{"compound": "Cd2HgF6", "space_group": "P-3m1, No. 164", "method": "PBEsol", "C33 [GPa]": 128.6, "C44 [GPa]": 36.62, "νH": 0.388, "speed of sound (longitudinal, polycrystalline) [km s⁻¹]": 4.351, "aggregate shear-wave velocity VS [km s⁻¹]": 1.861, "Debye temperature from elastic wave velocities [K]": 263.2}
{"compound": "YAlN2", "space_group": "P-6m2", "method": "LDA", "C33 [GPa]": 319.6, "C44 [GPa]": 121.7}
{"compound": "MgZnHf2O6", "space_group": "R3, No. 146", "method": "LDA", "C33 [GPa]": 243.1, "C44 [GPa]": 55.98, "νH": 0.332, "speed of sound (longitudinal, polycrystalline) [km s⁻¹]": 5.744, "aggregate shear-wave velocity VS [km s⁻¹]": 2.881, "Debye temperature from elastic wave velocities [K]": 431.9}
{"compound": "Ga2Te5", "space_group": "I4/m", "method": "RPBE", "C33 [GPa]": 49.26, "C44 [GPa]": 15.40, "νH": 0.140, "speed of sound (longitudinal, polycrystalline) [km s⁻¹]": 2.626, "aggregate shear-wave velocity VS [km s⁻¹]": 1.699, "Debye temperature from elastic wave velocities [K]": 165.2}
{"compound": "B2AlAsSb2", "space_group": "P3m1", "method": "PBEsol", "C33 [GPa]": 205.9, "C44 [GPa]": 49.97, "νH": 0.221, "HV (empirical estimate) [GPa]": 9.272, "speed of sound (longitudinal, polycrystalline) [km s⁻¹]": 5.763, "aggregate shear-wave velocity VS [km s⁻¹]": 3.448}
{"compound": "4H-germanium", "space_group": "P63/mmc, No. 194", "method": "r²SCAN", "C33 [GPa]": 172.5, "C44 [GPa]": 47.05, "νH": 0.202, "HV (empirical estimate) [GPa]": 8.330, "speed of sound (longitudinal, polycrystalline) [km s⁻¹]": 5.294, "aggregate shear-wave velocity VS [km s⁻¹]": 3.234, "expt.": "Ge (Fd-3m): Poisson's ratio 0.26 (296 K), microindentation hardness 800 kgf/mm² (single crystal), longitudinal speed of sound 5.41 km/s, transverse speed of sound 3.1 km/s (293 K)"}
{"compound": "CuAu-ordered InGaP2", "space_group": "P-4m2, No. 115", "method": "PBEsol", "C33 [GPa]": 113.3, "C44 [GPa]": 52.48, "νH": 0.270, "HV (empirical estimate) [GPa]": 6.114, "speed of sound (longitudinal, polycrystalline) [km s⁻¹]": 5.332, "aggregate shear-wave velocity VS [km s⁻¹]": 2.993}
{"compound": "SnSiC2", "space_group": "P-6m2", "method": "r2SCAN+rVV10", "C33 [GPa]": 28.27, "C44 [GPa]": 7.03, "νH": 0.291}
{"compound": "Na2BaNCl", "space_group": "P4/mmm, No. 123", "method": "PBEsol", "C33 [GPa]": 72.48, "C44 [GPa]": 16.45}
{"compound": "GeSi3C4", "space_group": "P3m1, No. 156", "method": "GFN1-xTB (tight binding)", "C33 [GPa]": 425.9, "C44 [GPa]": 107.8}
{"compound": "dibarium titanate (Ba2TiO4)", "space_group": "I4/mmm, No. 139", "method": "PBEsol", "C33 [GPa]": 185.5, "C44 [GPa]": 43.67}
{"compound": "CaC2-type barium dioxide", "method": "r2SCAN+rVV10", "C33 [GPa]": 159.2, "C44 [GPa]": 31.12, "νH": 0.283, "speed of sound (longitudinal, polycrystalline) [km s⁻¹]": 4.890, "aggregate shear-wave velocity VS [km s⁻¹]": 2.691, "Debye temperature from elastic wave velocities [K]": 352.1}
{"compound": "YScAlN3", "space_group": "P3m1, No. 156", "method": "PBEsol", "C33 [GPa]": 428.9, "C44 [GPa]": 124.9, "νH": 0.248, "speed of sound (longitudinal, polycrystalline) [km s⁻¹]": 8.570, "aggregate shear-wave velocity VS [km s⁻¹]": 4.960, "Debye temperature from elastic wave velocities [K]": 731.6}
{"compound": "rutile titanium(IV) oxide", "method": "BLYP", "C33 [GPa]": 447.5, "C44 [GPa]": 112.4, "νH": 0.272, "expt.": "C33 480 GPa, C44 123.8 GPa (single crystal, 300 K), Poisson's ratio 0.28 (296 K, purity 99.6%, sample density 4.01 g/cm3)"}
{"compound": "WPd", "space_group": "P4/mmm, No. 123", "method": "PBE", "C33 [GPa]": 388.2, "C44 [GPa]": 145.8, "highest zone-center phonon frequency of the computed cell [cm-1]": 219.7, "νH": 0.313, "speed of sound (longitudinal, polycrystalline) [km s⁻¹]": 5.065, "aggregate shear-wave velocity VS [km s⁻¹]": 2.643}
{"compound": "BaCdF4", "space_group": "R-3m, No. 166", "method": "PBEsol", "C33 [GPa]": 120.8, "C44 [GPa]": 30.31}